Q: What does r2SCAN give for TmAlO3 (space group Pnma)?
A: The volume is 9.9 Å³/atom.

Task: estimate the r2SCAN result for K3InS3 (space group C2/m).
Answer: volume 31.0 Å³/atom

Task: estimate the r2SCAN+rVV10 result for MgIn4Te4 (space group C2/m).
Answer: volume 32.1 Å³/atom

Q: What does r2SCAN give for ThPa3NbV4Si3O28 (space group P1)?
A: The volume is 19.1 Å³/atom.

Q: What does r2SCANh give for ZnBe3Te4 (space group P-43m)?
A: The volume is 24.0 Å³/atom.

Q: What does r2SCANh give for sulvanite-type Cu3VSe4?
A: The volume is 21.9 Å³/atom.

Task: estimate the HSE06 result for KZr2N3 (space group P-3m1).
Answer: volume 14.1 Å³/atom

Task: estimate the r2SCANh result for CuMgBeAlS4 (space group Pc).
Answer: volume 18.3 Å³/atom

Q: What does r2SCAN give for RbY3(CN2)5 (space group C2/c)?
A: The volume is 16.5 Å³/atom.

Task: estimate the r2SCAN result for Hf2ZrO6 (space group Pca2_1).
Answer: volume 11.2 Å³/atom

Task: estimate the r2SCAN+rVV10 result for InSe (space group Pnnm).
Answer: volume 26.5 Å³/atom

Q: What does r2SCAN give for Au4Ge3P5 (space group Pc)?
A: The volume is 19.7 Å³/atom.

Task: estimate the r2SCAN result for Y2AgPO2 (space group P6_3/mmc).
Answer: volume 16.8 Å³/atom

Q: What does r2SCAN+U give for FeTi2VO6 (space group P1)?
A: The volume is 10.6 Å³/atom.

Q: What does HSE06 give for Ca7La16BeSn8O48 (space group R3)?
A: The volume is 14.2 Å³/atom.

Q: What does r2SCAN give for Mg2TaB4 (space group R-3m)?
A: The volume is 11.0 Å³/atom.

Task: estimate the r2SCAN+rVV10 result for HgBe4S5 (space group I-4).
Answer: volume 16.1 Å³/atom

Q: What does HSE06 give for SrGa2O4 (space group P2_1/c)?
A: The volume is 14.5 Å³/atom.
As measured, it has a volume of 14.42 Å³/atom (diffraction).

Q: What does r2SCAN+U give for KLaBiSb3O11 (space group P23)?
A: The volume is 13.2 Å³/atom.

Task: estimate the r2SCAN result for Ti2CoNiSb2 (space group P-4m2).
Answer: volume 17.0 Å³/atom

Q: What does r2SCAN+D4 give for LuSeCl (space group Pmmn)?
A: The volume is 27.4 Å³/atom.

Task: estimate the r2SCAN result for Ti3H (space group P-3m1).
Answer: volume 13.4 Å³/atom

Q: What does r2SCAN give for KNa3Pd10P20 (space group P-1)?
A: The volume is 17.4 Å³/atom.

Q: What does r2SCAN give for Sc4Ti4N7 (space group R3m)?
A: The volume is 11.0 Å³/atom.